{"compound": "Pt3Ta", "space_group": "Pm-3m, #221", "method": "PET-OMat-S (machine-learned potential)", "V/N [Å³ per atom]": 15.9, "experimental value": "Pt3Ta (Pmmn): volume = 15.39 Å³/atom (diffraction)"}
{"compound": "WMoGa2O8F2", "space_group": "P-4m2, #115", "system": "uniaxial strain ∥ [100]: +1.6%", "method": "DFT (r2SCAN)", "lowest q = 0 optical phonon frequency ν_opt (minus sign if imaginary) [cm⁻¹]": -62.46}
{"compound": "TlY2RbSe4", "space_group": "P-6m2, #187", "method": "DFT (PBEsol)", "lowest q = 0 optical phonon frequency ν_opt (minus sign if imaginary) [cm⁻¹]": 37.93, "⟨ε∞⟩": 6.862, "directionally averaged long-wavelength refractive index": 2.620, "refractive index difference ne − no": -0.167}
{"compound": "Ag2CuSbSe4", "space_group": "I-42m", "method": "DFT (r2SCAN)", "lowest q = 0 optical phonon frequency ν_opt (minus sign if imaginary) [cm⁻¹]": 34.82, "average κL at room temperature [W m-1 K-1]": 0.761, "κL perpendicular to c at room temperature [W m-1 K-1]": 0.798, "κph ∥ c at room temperature [W m-1 K-1]": 0.686, "directionally averaged lattice thermal conductivity at room temperature without isotope scattering [W m-1 K-1]": 0.762}